| crystal | symmetry | case | theory | theoretical band gap [eV] | experiment |
|---|---|---|---|---|---|
| Hf6PdGa2 | P-62m | (10-10) slab, thickness t = 20.2 Å | HSE06 | 0.00 | - |
| MoRh | P4/mmm | - | HSE06 | 0.00 | MoRh (phase not stated): band gap 0 eV (a metal, no gap) |
| V4AlGa5 | P1 | - | v2-sregTM | 0.00 | - |
| Sn3WSe8 | P-3m1 | - | HISS | 0.00 | - |
| barium oxide | - | film with its surfaces parallel to the (10-10) planes, thickness ≈ 8 Å, Sr substituted for the outermost Ba | SCAN+rVV10 | 1.96 | - |
| ZrIr2 | I41/amd | (001) surface, 6.2 Å film | GGA-PBEsol | 0.00 | bulk ZrIr2 (Fd-3m): band gap 0 eV (a metal, no gap) |
| HfV6Sn6 | P6/mmm | - | optPBE-vdW | 0.00 | - |
| NiCu2Sn4 | C2/m | (001) slab, thickness t = 15.4 Å | r²SCAN | 0.00 | - |